First-principles data

(010)-oriented germanium(II) sulfide surface in #63 | r2SCAN+rVV10 | specific surface energy: 0.13 J/m^2
(411)-oriented Al12Mg16Sr surface in #217 | r2SCAN meta-GGA | specific surface energy: 0.79 J/m^2
rock salt hafnium(III) nitride in #225, compare: structure | LDA against the same structure relaxed again | LDA energy relative to the lower-energy structure reported for its trial: 16 meV atom⁻¹
Rb3InSb2 in Ibam, (010) surface | r2SCAN+rVV10 | ionisation energy: 2.55 eV
Bi5CsS8 in #12 | the study of doping limits (r2SCAN, against HSE06's band edges) | upper limit of the Fermi level under n-type doping, measured down from the CBM: 0.41 eV
CdSiAsP in Cc, (110) surface | r2SCAN+rVV10 | specific surface energy: 0.95 J/m^2
Cr in Pm-3n | r2SCAN meta-GGA | volume per atom: 11.5 Å^3/atom [expt.: Cr (Im-3m): volume 11.99 Å³/atom (diffraction)]
MgSr in #221 | r2SCAN meta-GGA | average vacancy-set energy: 0.94 eV
HgZn3Se4 in P-43m | the study of doping limits (r2SCAN, against HSE06's band edges) | p-type Fermi-level pinning energy above the valence-band maximum: -0.24 eV | upper limit of the Fermi level under n-type doping, measured down from the CBM: -0.06 eV
(111)-oriented AlAuNi2 surface in #123 | r2SCAN meta-GGA | adsorption energy of intact H2O (r²SCAN): -0.50 eV
Ba2IrNi in #38 | DFT-LDA | compression modulus: 47 GPa
Pt3Y4 in #148 | r2SCAN meta-GGA | theoretical density: 9.55 g/cm^3 | formation energy ΔEcp relative to the most competing phases: 33 meV atom⁻¹ | cohesive energy: 5.96 eV/atom | DOS at the Fermi level: 0.61 per eV per atom
(310)-oriented S6Sb2Te surface in #12 | r2SCAN+D4 (remark: perhaps lowered by a distortion) | specific surface energy: 0.23 J/m^2
CuI4Na3 in #31 | r2SCAN meta-GGA | volume per atom: 39.5 Å^3/atom
Li2MnN2 in #164 | r2SCAN meta-GGA | enthalpy of formation: -0.64 eV/atom
Nb2O8TiZn in #3 | r2SCAN+rVV10 | smallest energy separation to the next band among states near the valence band maximum: 0.20 eV | minimum eigenvalue of the hole effective-mass tensor: 2.47 m_0 | hole effective mass in the heaviest direction: 10.6 m_0 | energy separation to the next band at the valence band maximum: 0.45 eV
(01-12)-oriented B2CaHfO6 surface in #148 | DFT-LDA | ionisation energy: 7.79 eV
(100)-oriented α-anhydrous beryllium sulfate surface | r2SCAN meta-GGA | specific surface energy: 0.56 J/m^2
Pt2MnSi in Pnma, (101) surface | r2SCAN meta-GGA | WF: 4.53 eV
arsenious oxide in #4 | HSE06 hybrid DFT | calculated smallest valence-to-conduction band separation at the same k-point: 4.43 eV [expt.: As2O3 (monoclinic, P21/c): band gap 4.0 eV]
Cu2CdSiS4 in Pc | r2SCAN+rVV10 | compression modulus: 82 GPa
CaO48Rh8Sr7Te8 in #5 | r2SCAN meta-GGA | rigidity modulus: 47 GPa | Young's modulus of elasticity: 123 GPa
wurtz-stannite Ag2CdGeS4, neutral Ag monovacancy (VAg), Ag-rich growth conditions | r2SCAN meta-GGA | defect formation energy: 0.89 eV
Co13Fe4Nd2 in #160 | r2SCAN meta-GGA | volume per atom: 13.2 Å^3/atom